SnNb2Ti (No. 131), tantalum atom occupying a niobium lattice site, 1/16 substitution by LDA → electronic density of states near the Fermi level (within about 0.4 eV) 1.255 states/eV per atom
Ti5VSn2O2 (Amm2) by PBEsol → electronic density of states near the Fermi level (within about 0.4 eV) 0.762 states/eV per atom
PtCo2Ir(11-20) surface (No. 166), 5.3 Å thick layer by SOGGA → magnetization M 1.24 μ_B/atom
BaSrMgPd (R3m) by revTPSS → electronic density of states near the Fermi level (within about 0.4 eV) 0.784 states/eV per atom
GaNi2ZrHfSb (No. 43) by r2SCAN → harmonic mean of the directional hole effective masses 0.621 m_0, E_mix (ref. Zr2Ni2GaSb and Hf2Ni2GaSb, both I-42d) 0.601 meV per atom
PdGa (P213), (001) surface, 12.2 Å film by HSE06 → E_vac − EF 4.45 eV
Ba3In2O5Cl2 (I4/mmm) by r2SCAN → calculated largest gap near EF 2.183 eV, calculated occupied-unoccupied gap 2.183 eV
Ti2ZrScP2 (No. 107), neutral vacancy on the phosphorus sublattice (next to 4 Sc, 4 Ti and 1 Zr), cell size N_atoms = 30 by mBEEF → electronic density of states near the Fermi level (within about 0.4 eV) 0.737 states/eV per atom
Ti3Rh2Pt2 (C2/m), Zn substituting for Pt, 1 in 8 by r2SCAN → substitution energy 1.13 eV
Co3NiCu3 (R3m) by MACE-MPA-0 (machine-learned potential) → lowest zone-center optical phonon frequency (negative if imaginary) 55.59 cm-1
Ru2P3N (No. 6) by r2SCAN → average distance from N to the nearest atom 1.760 Å, average distance from P to the nearest atom 1.988 Å
RhMoP (No. 62) by r²SCAN+rVV10 → atomic volume 13.5 A^3/atom
Bi2NiZr4 (No. 140) by PBEsol → stiffness matrix element C33 175.4 GPa, stiffness matrix element C44 36.21 GPa, polycrystalline Poisson's ratio ν (Hill average) 0.291, polycrystalline longitudinal sound velocity 4.008 km/s, isotropic aggregate VS 2.177 km/s, Debye temperature from elastic constants 257.0 K
L21 AlNi2Hf(110) surface, 10.6 Å thick layer by HSE12s+SOC → electronic density of states near the Fermi level (within about 0.2 eV) 0.444 states/eV per atom
FeNb3Zr2 (No. 166), cobalt atom occupying an iron lattice site, 1/4 substitution by vdW-DF-C09 (remark: doubtful: it includes the strain energy of another functional's geometry) → substitution energy -0.05 eV
Ni2La2Ca (No. 65) by r²SCAN+rVV10 → calculated energy gap 0.00 eV
CoTiSi4 (No. 166) by SevenNet-l3i5 (machine-learned potential) → Hill-averaged shear modulus GH 34.56 GPa, VRH Young's modulus 94.64 GPa, stiffness matrix element C11 144.8 GPa, stiffness matrix element C12 110.7 GPa, stiffness matrix element C13 90.63 GPa, stiffness matrix element C33 222.6 GPa
In5BAs6 (No. 6) by PBEsol → atomic volume 25.4 A^3/atom
TiTaCo2 (P4/mmm), (110) surface, 6.0 Å film by MS0 → electronic density of states near the Fermi level (within about 0.2 eV) 0.977 states/eV per atom
Sb2SSeTe (No. 1), neutral vacancy on the sulfur sublattice (site 1 of 3), 30-atom supercell, referenced to the pure elements by r²SCAN+D3(BJ) → E_f 1.61 eV
In5PAs4(100) surface (No. 139), 6.0 Å thick layer by PET-MAD-S 1.6 (machine-learned potential) → surface formation energy 0.69 J m-2
TiTa2Ru6Al3 (P-3m1), W substituting for Ta, 25% W by vdW-DF3-opt2 → electronic density of states near the Fermi level (within about 0.4 eV) 0.351 states/eV per atom
Ni5CoMnFe5 (No. 8) by BEEF-vdW → electronic density of states near the Fermi level (within about 0.4 eV) 1.029 states/eV per atom, spin polarization around the Fermi energy -30.82 %, highest spin magnetic moment among all atomic sites 2.901 μ_B
Bi2CuZr6 (No. 157) by r2SCAN → electronic density of states near the Fermi level (within about 0.4 eV) 0.748 states/eV per atom
CaSrBa2Se2S2 (No. 10) by HSE06 → calculated energy gap 2.95 eV
Ti2Sn3SSe9 (P1), neutral Sn vacancy (site 2 of 3), 30-atom cell by LDA → electronic density of states near the Fermi level (within about 0.4 eV) 0.425 states/eV per atom
scheelite VHoO4(001) surface, 11.1 Å thick layer by HSE12s → calculated energy gap 4.56 eV [experiment: bulk VHoO4 (I41/amd): band gap 3.79 eV (optical absorption)]
V2Bi4O11 (No. 2), neutral vanadium-on-bismuth antisite defect (site 2 of 2), cell size N_atoms = 34 by PBEsol (remark: doubtful) → calculated largest gap near EF 1.675 eV
A15 Nb3Sn (Pm-3n), Y substituting for Nb, 1 in 24 by PET-OMAD-S (machine-learned potential) → substitution energy 0.64 eV
Ba4P2O(110) surface (No. 64), 6.5 Å thick layer by r2SCAN → surface formation energy 0.50 J m-2
Pd2Sr3As3(001) surface (No. 63), 7.9 Å thick layer by HSE06 → electronic density of states near the Fermi level (within about 0.2 eV) 0.418 states/eV per atom
Cr2Zr3N5(100) surface (No. 12), 8.8 Å thick layer by HSE06 → magnetization M 0.67 μ_B/atom